{"compound": "Co2As2O5", "space_group": "P-1", "method": "r²SCAN+U", "mean atomic volume [Å3/atom]": 13}
{"compound": "Fr2KTbI6", "space_group": "Fm-3m", "method": "r²SCAN+rVV10", "m*_DOS (electrons) [m0]": 5.3, "effective density of states for electrons at T = 300 K [cm⁻³]": 3.1e+20, "E_CB2 − E_CB1 [eV]": 0.00, "m_h* [m0]": 1.6, "m_dh* [m0]": 6.2, "effective density of states in the valence band at 300 K [cm⁻³]": 3.9e+20}
{"compound": "α-Sn", "space_group": "Fd-3m", "expt.": "density 5.765 g/cm³ (diamond, 293 K), bulk modulus 42.5 GPa (semiconducting form); Sn (I41/amd): Poisson's ratio 0.36; Sn (tetragonal, I41/amd): shear modulus 20.4 GPa (polycrystal); Sn (β, I41/amd): Young's modulus 50 GPa", "method": "r2SCAN", "shear modulus G [GPa]": 25.7, "Young's modulus (Y) [GPa]": 64.4, "transverse contraction ratio": 0.25, "mass density [g/cm3]": 5.57, "hydrostatic bulk modulus [GPa]": 42.9, "universal elastic anisotropy (A_U)": 0.44}
{"compound": "BaIn2Sn", "space_group": "P21/m", "method": "r2SCAN", "mean atomic volume [Å3/atom]": 33}